DFT results

When YAlO3 (No. 167) (+2.25% biaxial strain in the (0001) plane, other dimensions held) is calculated with DFT (r2SCAN), the lowest optical phonon at the zone centre (negative if imaginary) is 59.69 cm⁻¹. We ran DFT (PBEsol) on gamma-Si3N4 (No. 227) and found that its lowest optical phonon at the zone centre (negative if imaginary) is 309.9 cm⁻¹ and its mean electronic relative permittivity is 5.305. Experimentally, Si3N4 (amorphous) has an electronic permittivity of 4.2. We ran PET-MAD-S 1.6+D3(BJ) (machine-learned potential) on InS (P63/mmc) and found that its lowest optical phonon at the zone centre (negative if imaginary) is 22.42 cm⁻¹. We ran DFT (PBE) on ordered Ga0.5Al0.5N (No. 156) (+2% biaxial strain in the (0001) plane, other dimensions held) and found that its lowest optical phonon at the zone centre (negative if imaginary) is 117.6 cm⁻¹, its mean electronic relative permittivity is 5.349, its long-wavelength refractive index (mean over directions) is 2.313 and its birefringence (extraordinary less ordinary index) is 0.019. Experiment gives Ga0.5Al0.5N (alloy, P63mc) an electronic permittivity of 4.4 (film, in the basal plane, infrared ellipsometry).